Simulation summary

| compound | symmetry | system | theory | result | experimental value |
|---|---|---|---|---|---|
| Pd5Pt2 | C2/m | - | SevenNet-l3i5 (machine-learned potential) | lowest zone-center optical phonon frequency (negative if imaginary) 89.19 1/cm | - |
| MnCo5Ga6 | Immm | - | PBEsol | D(E) averaged from about 0.4 eV below to about 0.4 eV above EF 0.635 states/eV per atom; spin polarization near the Fermi level -28.71 %; largest atomic spin magnetic moment 1.644 μB | - |
| C3H6N8O | P21/c | - | PET-OMat-S+D3(BJ) (machine-learned potential) | volume per atom 9.8 Å3/atom | volume 9.62 Å³/atom (116 K, diffraction) |
| Lu3PBi2 | P-3m1 | -2.25% (0001) biaxial strain | r2SCAN | out-of-plane strain normal to (0001) 1.926 % | - |